First-principles data

1. SnGeTe2 (Cm), (010) surface, 6.5 Å film: HSE06 electron affinity (EA) 4.1 eV
2. tungstenite (tungsten disulphide) (P6$_3$/mmc), Br on the S site, 6.25% Br-doped, under +2.4% (0001) epitaxial strain: BLYP+D3(BJ) calculated widest DOS gap near the Fermi level E$_F$ 0.443 eV, calculated HOMO-LUMO gap 0.000 eV; vs expt.: undoped WS2 (P63/mmc): band gap = 1.32 eV (indirect, bulk)
3. BiSbS$_3$ (P2$_1$/m), sheet, 1-layer-thick film: r2SCAN+D3(BJ)-ATM cleavage energy 0.2 J/m^2
4. ordered W$_{0.5}$Mo$_{0.5}$Si$_2$(100) (C2/m), d$_{slab}$ = 7.8 Å: PBE electronic density of states near the Fermi level (within about 0.2 eV) 0.485 states/eV per atom
5. wurtzite aluminium phosphide(10$\bar{1}$0), d$_{slab}$ = 13.4 Å: HSE06@PBE electron affinity (EA) 3.7 eV
6. orthorhombic tungsten diphosphide(010), d$_{slab}$ = 11.2 Å: LDA electronic density of states near the Fermi level (within about 0.2 eV) 0.396 states/eV per atom
7. rock salt hafnium mononitride: PET-MAD-S 1.6 (machine-learned potential) average volume per atom 12 Å³ per atom; vs expt.: volume = 11.53 Å³/atom (diffraction)
8. RbBSe3 (P21/c), (010) surface, 12.3 Å film: revPBE+D3(BJ) electron affinity (EA) 1.9 eV
9. tetragonal lithium indate(110), d$_{slab}$ = 7.7 Å: PBEsol VBM depth below vacuum 5.2 eV
10. ordered Hf$_{0.75}$Zr$_{0.25}$S$_2$ (P$\bar{3}$m1), neutral S vacancy (site 3 of 4), 36 atoms per supercell, pure elements as reference: r2SCAN (remark: doubtful: it includes the strain energy of another functional's geometry) defect formation enthalpy ΔH$_f$ 4.3 eV
11. pyrite-type platinum diantimonide(001) (Pa$\bar{3}$), d$_{slab}$ = 6.5 Å: SevenNet-l3i5 (machine-learned potential) surface energy 0.6 J/m^2
12. Pb$_8$AuPd (C222): EAM (force field) maximum zone-centre phonon frequency ω$_{max}$ of the modelled cell 117.3 1/cm
13. WTaHf$_3$C$_5$ (Imm2): PBEsol ρ$_{calc}$ 13.87 g/cm³, average nearest-neighbor distance 2.242 Å, lattice constant a 3.196 Å, cell parameter along the b axis 4.506 Å, unit-cell edge length c 15.97 Å, average bond length from Ta to its 6 closest atoms 2.249 Å
14. calcite-type scandium orthoborate (R$\bar{3}$c): LDA calculated band-gap energy 4.2 eV
15. GeSi3 (Pmc21), In substituting for Ge, 1 in 8: r2SCAN calculated widest DOS gap near the Fermi level E$_F$ 0.244 eV, calculated HOMO-LUMO gap 0.000 eV
16. ordered Sn$_{0.8}$Ge$_{0.2}$Se$_{0.2}$Te$_{0.8}$ (Cm): PBEsol lattice constant a 7.513 Å, cell parameter along the b axis 4.337 Å, unit-cell edge length c 18.05 Å, interaxial angle β in the conventional cell 98.01 °
17. SnPtS4 (C2/m), sheet, 2 layers: PBE VBM depth below vacuum 6.2 eV
18. ilmenite-type manganese metagermanate (R$\bar{3}$), Au on the Mn site, 1 out of 8: PBEsol calculated widest DOS gap near the Fermi level E$_F$ 0.858 eV, calculated HOMO-LUMO gap 0.000 eV
19. ordered Sn$_{0.5}$Ge$_{0.5}$S$_2$, sheet: LAK electron affinity (EA) 5.3 eV
20. NiMoSi (F$\bar{4}$3m): PBE average volume per atom 15 Å³ per atom
21. ordered Hf$_{0.5}$Zr$_{0.5}$O$_2$(010) (Pc), d$_{slab}$ = 15.1 Å: PBEsol average nearest-neighbor distance 2.061 Å, film thickness (nucleus to nucleus) 14.31 Å, shortest interatomic contact 1.955 Å
22. ordered ZnS$_{0.5}$Se$_{0.5}$(10$\bar{1}$0) (P6$_3$mc), d$_{slab}$ = 10.3 Å: Stillinger-Weber (force field) surface energy 0.9 J/m^2
23. NaBiSSe (R3m), Sr substituting for Na, 1 in 7: PBEsol lattice constant a 4.162 Å, unit-cell edge length c 20.39 Å, average distance from the dopant site to its 6 nearest neighbors 3.000 Å, volume change per atom 2.405 %
24. CsCl-type CuPd: PBE electronic density of states near the Fermi level (within about 0.4 eV) 0.633 states/eV per atom